DFT results

| Formula | Symmetry | System | Method | Remark | Result | expt. |
|---|---|---|---|---|---|---|
| Hg2ZnSe3 | C2 | - | PBE | doubtful | static dielectric constant 15.8 | - |
| Sr₄AuInN₂ | No. 38 | +2.4% uniaxial deformation along [100] | PBEsol | - | volume 24.4 Å³ per atom | - |
| tetragonal perovskite PbTiO₃ | - | +0.8% uniaxial deformation along [001] | PBE | without LO-TO splitting | highest zone-center phonon 752 cm⁻¹ | unstrained PbTiO3 (tetragonal, P4mm): highest zone-centre phonon 794 cm⁻¹ (single crystal, A1(LO3) mode, Raman) |
| BaZrGe₂ | No. 31 | -1% uniaxial deformation along [010] | PBEsol | - | density of states within about 0.2 eV of the Fermi level 0.610 states/eV per atom; energy relative to the unstrained cell 0.765 meV/atom; uniaxial stress, positive in tension -0.896 GPa | - |
| FeAl2F9 | P-3m1 | +2% biaxial strain in the (0001) plane | PBE | doubtful | energy relative to the unstrained cell 4.620 meV/atom | - |
| HfS2 | - | sheet | HSE06@PBE | - | calculated smallest direct gap 3.126 eV | - |
| TaNb₄N₅ | No. 38 | +1.6% (001) biaxial strain | r²SCAN+rVV10 | - | density of states within about 0.2 eV of the Fermi level 0.056 states/eV per atom | - |
| Mo₃ReS₈ | No. 25 | +1% axial strain along [100] at fixed cross-section | optB88-vdW | - | density of states within about 0.4 eV of the Fermi level 0.249 states/eV per atom | - |
| InHF₂ | No. 123 | -0.8% (001) biaxial strain | HSE06@PBE | - | calculated band gap 2.39 eV | - |
| GeSiO₄ | No. 4 | +2% (001) biaxial strain | LDA | - | volume 14.4 Å³ per atom | - |
| Nb₂Cu | No. 123 | - | PBEsol | - | formation energy 0.66 eV per atom | - |
| MnCoNi2 | Pmmm | +0.75% uniaxial strain along [010] | BLYP | - | density of states within about 0.2 eV of the Fermi level 0.940 states/eV per atom; mean Fermi velocity 2.675 10⁵ m/s; spin polarisation near the Fermi level -22.59 %; largest spin moment on one atom 3.186 μB | - |
| In6P5As | Cm | - | PBEsol | - | electron effective mass 0.03 electron masses | - |
| InGaAlP₃ | No. 156 | +2% (101̄0) biaxial strain, out-of-plane dimension fixed | GFN1-xTB (tight binding) | - | energy relative to the unstrained cell 9.181 meV/atom; mean in-plane stress, positive in tension 3.054 GPa | - |
| FeNiO3 | R-3 | +1% biaxial strain in the (10-10) plane | PBE | - | volume 9.3 Å³ per atom | - |
| hexagonal InN | - | -3.6% (112̄0) biaxial strain | PBEsol | without LO-TO splitting | highest zone-center phonon 577 cm⁻¹ | InN (F-43m): highest zone-centre phonon 457 cm⁻¹ (film, Raman scattering) |